Calculated properties

Crystal; Symmetry; Case; Method; Remark; Calculated band gap [eV]; measured
orthorhombic inverse perovskite Ca3SiO; Pnma; -2.25% uniaxial strain parallel to [100]; PBE0; -; 1.2; unstrained Ca3SiO (Pnma): band gap = 0.87 eV (powder, diffuse reflectance)
Na4Cu2PSb; Amm2; -; GW (G0W0 from r2SCAN); -; 0.9; -
Au3Mg; I4/mmm; -; BEEF-vdW; -; 0.0; -
RbMoO3Cl; P21/m; -; TM; doubtful: the gap is so narrow that the bands may be crossed or inverted; 0.1; -
HfZr6In; Amm2; -; HSE12s; -; 0.0; -
Sr4CuAg3Zn2; Cm; +2% (001) biaxial strain, out-of-plane dimension fixed; HSE; -; 0.0; -
UCo2Si2; Fmmm; -; mBEEF; -; 0.0; -
Y2ScInN4; Pmmm; -; vdW-DF3-opt1; -; 0.7; -
Sc2Rh4Zn2B; I4/mmm; -; HSE; -; 0.0; -
Ta4FeIr3; I4/mmm; on the lattice of Hf4FeIr3; r2SCAN-L; -; 0.0; -
In4AlN2Sb3; Imm2; -; HSE; -; 0.0; -
NpI3; P63/m; -; GGA-PBEsol; "not the ground state; doubtful: the gap is so narrow that the bands may be crossed or inverted"; 0.1; -
K2LiScBr6; I4/m; (001) biaxial strain, ε = +1.5%; HSE; -; 4.5; -
LiAg2TaSe4; I-4; -; r²SCAN; -; 1.4; -
Cd2SnGeP4; Aem2; -; r²SCAN; -; 0.4; -
chalcopyrite LiGaTe2; -; -; GGA-PBEsol; -; 1.7; band gap = 2.31 eV (chalcopyrite)
ScMnAsO; P4/nmm; spins up-up-down-down; SCAN+rVV10; -; 0.0; -
Ru4Si3Ge; R3; +2.4% strain along [1-100], no Poisson relaxation; HSE; -; 0.6; -
alpha-O; C2/m; (100) biaxial strain, ε = -1.5%; LDA; -; 0.9; -
Zn3P2O8; P-1; -1.5% uniaxial strain parallel to [010]; HSE; -; 5.3; -
Ba3Zn2Sn4; C2/m; -; r²SCAN; -; 0.0; -
NaHgF3; R3c; -; HSE; -; 3.3; -
Rb2CoF6; Fm-3m; -3.6% strain along [001], no Poisson relaxation; HSE; -; 2.5; -
Zr3CoPd2Ge3; Amm2; in the unit cell of Ti3CoPd2Ge3; TPSS; -; 0.0; -
C5H5NTe3; P-1; +2.4% biaxial strain in the (001) plane; SOGGA; -; 0.3; -
Cs4Ca4AsPSb2; Ama2; -; GGA-PBEsol; -; 1.6; -
Sn2BiSbSe5; Cmc21; -; MGGAC; -; 0.2; -
GaBN2; P-6m2; at 1 gigapascals; GW (G0W0 from r2SCAN); -; 2.8; -
LiTlTiF6; P312; -; HSE; -; 5.1; -
Fe2Co; P-3m1; -; HSE; -; 0.0; -
C2H4N2Se2; P21/c; -; rVV10; -; 1.5; -
RuIn3; P42/mnm; -; HSE; -; 0.5; -